Calculated properties

[DFT (LDA)] Li4Cs2Br5Cl (I-42m): lowest optical-branch frequency at the BZ center (negative for an imaginary mode) = 54.09 cm-1
[r2SCAN+rVV10] AgHSe (Aem2), +3% biaxial strain in the (100) plane, other dimensions held: ΔE vs. the undeformed cell = 4.018 meV atom⁻¹, mean in-plane stress σ∥ (positive = tensile) = 0.968 GPa
[SevenNet-l3i5 (machine-learned potential)] SnInAlSrO6 (R3): V/N = 12.7 A^3/atom
[hybrid DFT (HSE06)] In5AsSb4 (I-4m2): theoretical bandgap energy = 0.15 eV
[DFT (LDA)] LaMnPb (P4/nmm) (remark: not the ground state): DOS within ~0.2 eV of EF = 1.093 states/eV per atom, degree of spin polarisation around EF = -36.74 %, maximum site-projected spin moment = 3.315 μ_B
[PET-OMat-S (machine-learned potential)] TaNi6Cu (P-6m2): bulk modulus K = 200 GPa
[GW (G0W0 from HSE06)] AsF3 (Cmcm): theoretical bandgap energy = 6.95 eV
[DFT (LDA)] CsKH2 (R3m): lowest optical-branch frequency at the BZ center (negative for an imaginary mode) = 65.21 cm-1, average high-frequency dielectric constant = 3.380, static refractive index n(0) averaged over directions = 1.838, optical anisotropy Δn (ne − no) = 0.037
[DFT-PBEsol] OsMn2Si (Pmmm), +2.4% biaxial strain in the (100) plane (remark: doubtful): magnetization M = 0.50 Bohr magnetons per atom
[mBEEF] K2CdO2 (I4/mmm): theoretical bandgap energy = 2.19 eV
[DFT-PBEsol] La2PTe (P4/mmm): lowest optical-branch frequency at the BZ center (negative for an imaginary mode) = 64.68 cm-1, phonon-induced electrical resistivity parallel to the basal plane at room temperature = 20.42 μΩ·cm, 300 K lattice-scattering resistivity along c = 24.12 μΩ·cm, electron-phonon mass enhancement parameter λ = 0.263, electron mean free path at room temperature = 9.759 nm
[rVV10] MgI2 (R-3m): lowest optical-branch frequency at the BZ center (negative for an imaginary mode) = 59.96 cm-1
[MN15-L] LiO8 (Cm), +3% shear strain between [010] and [100]: DOS within ~0.2 eV of EF = 0.258 states/eV per atom
[DFT-PBEsol] Sc2CuLiTe4 (I-42m): single-crystal elastic constant C13 = 32.73 GPa, single-crystal elastic constant C33 = 44.35 GPa, single-crystal elastic constant C44 = 6.66 GPa, Poisson's ratio (Voigt–Reuss–Hill average) = 0.421, polycrystalline longitudinal elastic wave velocity vl = 3.134 km s⁻¹, vt (polycrystal) = 1.156 km s⁻¹
[DFT-PBEsol] KTaO3 (Pm-3m), started as P4mm: V/N = 12.7 A^3/atom [observed: volume = 12.69 Å³/atom (298 K, diffraction)]
[hybrid DFT (HSE06)] TlGeGaF6 (P3): theoretical bandgap energy = 5.71 eV
[DFT-PBEsol] Cu4IrHf (F-43m): lowest optical-branch frequency at the BZ center (negative for an imaginary mode) = 109.0 cm-1, electron-phonon mass enhancement parameter λ = 0.343, electron mean free path at room temperature = 3.957 nm
[HISS] Br (I4/m): theoretical lowest direct bandgap = 3.494 eV
[DFT-PBEsol] AlBaSb2O8 (P-3m1): DOS within ~0.4 eV of EF = 0.776 states/eV per atom
[hybrid DFT (HSE06)] PbGeSi3 (R3m): DOS within ~0.2 eV of EF = 0.103 states/eV per atom
[CAM-B3LYP] Be4CdS2Se3 (Imm2), +1.5% uniaxial strain along [010]: theoretical bandgap energy = 6.05 eV
[DFT-PBEsol] IrV6Ge (Pm-3): DOS within ~0.2 eV of EF = 1.058 states/eV per atom, polycrystalline shear modulus in the Voigt-Reuss-Hill approximation = 108.3 GPa, modulus of elasticity (Hill average) = 280.2 GPa, single-crystal elastic constant C11 = 397.3 GPa, single-crystal elastic constant C12 = 140.5 GPa, single-crystal elastic constant C44 = 96.67 GPa
[LAK] Ga3BAsBi3 (Cm) (remark: doubtful: it includes the strain energy of another functional's geometry): alloy formation enthalpy from the I-42m parent compounds Ga4AsBi3 and B4AsBi3 = 53.16 meV atom⁻¹
[DFT-PBEsol] AgBa2Sb (R3m): single-crystal elastic constant C13 = 12.68 GPa, single-crystal elastic constant C33 = 28.02 GPa, single-crystal elastic constant C44 = 10.38 GPa, Poisson's ratio (Voigt–Reuss–Hill average) = 0.302, polycrystalline longitudinal elastic wave velocity vl = 2.494 km s⁻¹, vt (polycrystal) = 1.328 km s⁻¹